First-principles data

1. Ba2 O3 Pd1 (Immm): MACE-MPA-0 (machine-learned potential) average volume per atom 18.2 Å³/atom [lab value: volume 17.39 Å³/atom (diffraction)]
2. Be1 Si1 Te4 Tl2, (100)-oriented film, ≈8-Å-thick layer, indices in the ordered crystal's lattice basis: DFT-PBEsol cell length a 6.485 angstrom, unit cell dimension b 8.331 angstrom, mean nearest-neighbour distance 2.675 angstrom, out-of-plane distance between the outermost atoms 6.828 angstrom
3. Cd1 Na2 Se4 Si1 (I-42m): TASK directionally averaged hole effective mass (harmonic mean) 1.069 m₀
4. Ga1 Ir1 Zn1 (P-62m), (10-10) surface, 20.5-Å-thick slab: DFT-r2SCAN work function Φ 4.65 eV
5. Au7 Ge2 In1 (I4/mmm): BLYP N(E) within ~0.4 eV of E<sub>F</sub> 0.363 states/eV per atom
6. Mg2Zn3S4Se (I-4m2), (100) surface, 7.8 Å film: DFT-HSE06 theoretical energy band gap 3.44 eV
7. YNi4Ga2Al (R-3m), (10-10) surface, 3.5 Å film: DFT-HSE06 theoretical energy band gap 0.00 eV
8. Ir2 Sc3 Zn1 (P4/mmm), neutral Ir on the Zn site (IrZn), 24-atom cell, chemical potentials of the pure elements: r2SCAN+SOC (remark: doubtful: it includes the strain energy of another functional's geometry) formation energy -1.16 eV
9. Hg3 Se1 Te2 (Imm2), (010) surface, 6.8-Å-thick slab: DFT-r2SCAN theoretical energy band gap 1.01 eV
10. Ge1 O4 Rh1 (Cmmm), (010) surface, 12.6-Å-thick slab: DFT-r2SCAN surface energy γ 1.51 J/m^2
11. Ge1 Pd1 Sc1 (P31m): PBEsol+DMFT maximum dynamically screened moment of a d shell in the paramagnetic state 0.019 μB, largest instantaneous d-shell magnetic moment 0.766 μB
12. Cu5 Pt4 (I4/mmm): vdW-DF-C09 (remark: doubtful: it includes the strain energy of another functional's geometry) formation energy -0.06 eV atom⁻¹
13. S3 Se1 Sn1 Zr1 (P1), In dopant on a Sn site (InSn) (5-fold site), 1-in-4 replacement: DFT-r2SCAN (remark: doubtful: it includes the strain energy of another functional's geometry) energy of substitution 0.31 eV
14. Ir2 Nb1 Ti1 Y1 (I-4m2), (100) surface, 4.3-Å-thick slab: MS-PBEl (remark: doubtful: it includes the strain energy of another functional's geometry) surface energy γ 1.91 J/m^2
15. Y6AlSb2 (P-62m), neutral Y vacancy (11-fold site), 27-atom cell, from the pure elements: MACE-MPA-0 (machine-learned potential) formation energy 1.67 eV
16. Mo1 S8 Ti1 W2 (P3m1): HSE06+D3(BJ) N(E) within ~0.4 eV of E<sub>F</sub> 0.091 states/eV per atom